{"compound": "ordered In0.125Ga0.875As", "space_group": "#156", "method": "LDA", "energy of formation [eV/atom]": -0.28}
{"compound": "GaNbO4", "space_group": "C2/m", "method": "PBE", "computed smallest direct gap [eV]": 3.881}
{"compound": "PbBaN2C2S2Cl2", "space_group": "#6", "system": "-0.8% axial strain in the [010] direction", "method": "WC", "remark": "doubtful", "hole mass (harmonic mean over directions) [m_e]": 0.920}
{"compound": "NiO", "space_group": "P42/mnm", "method": "PBEsol", "volume [Å³/atom]": 10.8, "expt.": "NiO (Fm-3m): volume = 9.08 Å³/atom (diffraction)"}
{"compound": "AlTi2N3", "space_group": "#12", "method": "PBE", "volume [Å³/atom]": 9.3}
{"compound": "ordered InP0.125As0.875", "space_group": "#121", "system": "(110) biaxial strain, ε = +1.5%", "method": "GFN1-xTB (tight binding)", "energy relative to the unstrained cell [meV/atom]": 2.886, "mean in-plane stress, positive in tension [GPa]": 1.142}
{"compound": "ReMoO6", "space_group": "P4/mmm", "method": "PBE", "density of states within about 0.2 eV of the Fermi level [states/eV per atom]": 0.161}
{"compound": "rhenium ditelluride (ReTe2)", "system": "free-standing 2D crystal", "method": "LDA", "work function [eV]": 3.92}
{"compound": "TiMoW2Si5", "space_group": "#8", "method": "PET-MAD-S 1.6 (machine-learned potential)", "bulk modulus [GPa]": 199}
{"compound": "Li2H2PCl", "space_group": "Amm2", "method": "PBE+D3", "density of states within about 0.2 eV of the Fermi level [states/eV per atom]": 0.093}
{"compound": "In2GaAsSb2", "space_group": "#44", "method": "PET-OMat-S (machine-learned potential)", "volume [Å³/atom]": 31.9}
{"compound": "PtPd", "space_group": "#164", "method": "PBE", "resistivity times mean free path, ρλ (in the basal plane) [10⁻¹⁶ Ω m²]": 3.946, "resistivity times mean free path, ρλ (along c) [10⁻¹⁶ Ω m²]": 6.080}
{"compound": "WN", "space_group": "P63/mmc", "method": "PBEsol", "energy of formation [eV/atom]": -0.42, "expt.": "WN (phase not stated): formation enthalpy = -24 kJ/mol"}
{"compound": "GaInScN3", "space_group": "#156", "system": "(10-10) biaxial strain, ε = -2.4%", "method": "PBEsol", "mean electron mass [m_e]": 0.40}
{"compound": "InYN2", "space_group": "#139", "method": "PBE", "energy relative to the P4/nmm order [meV/atom]": 18.26}
{"compound": "MoSSe", "space_group": "#187", "system": "(0001) biaxial strain, ε = +2.4%", "method": "LDA", "computed smallest direct gap [eV]": 0.665}